{"compound": "Ca2Pd2Mg", "space_group": "Immm, #71", "method": "DFT-PBEsol", "B0 [GPa]": 60}
{"compound": "Al3P2N", "space_group": "Imm2", "method": "DFT-PBEsol", "B0 [GPa]": 110}
{"compound": "ordered Hg0.5Zn0.5S", "space_group": "P6_3mc, #186", "method": "Stillinger-Weber (force field)", "B0 [GPa]": 87}
{"compound": "AlB2-type TaB2", "lab value": "bulk modulus 336.3 GPa (AlB2-type hexagonal, powder, equation of state from high-pressure X-ray diffraction)", "method": "DFT-PBEsol", "B0 [GPa]": 319}